crystal & space group & case & lab value & method & remark & volume per atom [Å^3/atom] \\
\hline
trigonal Ag2 Al2 Au3 Cu2 & No. 156 & P = 3 GPa & - & EAM (force field) & - & 15.6 \\
AlN & P-6m2 & - & AlN (P63mc): volume = 10.43 Å³/atom (diffraction) & MACE-MPA-0 (machine-learned potential) & - & 9.1 \\
tetragonal As4 Ba2 Fe2 O1 Ti2 & No. 139 & ε$_{biax}$ = +2.4% in the (001) plane & unstrained As4 Ba2 Fe2 O1 Ti2 (I4/mmm): volume = 20.16 Å³/atom (298 K, diffraction) & GGA-PBE & doubtful & 20.4 \\
trigonal As4 Ga1 Sc3 & No. 156 & - & - & GGA-PBEsol & - & 24.3 \\
orthorhombic Hg1 Mg1 Te3 Zn1 & No. 21 & - & - & GGA-PBEsol & - & 31.8 \\
tetragonal Fe3 Pd2 Pt1 & No. 123 & - & - & EAM (force field) & - & 13.2 \\
hexagonal As5 P1 V6 & No. 189 & P = 6 GPa & - & SevenNet-0 (machine-learned potential) & - & 14.4 \\
Sr3ZrSn2O9 & Cmmm & +2% biaxial strain in the (010) plane & - & PET-OMAD-S (machine-learned potential) & - & 13.9 \\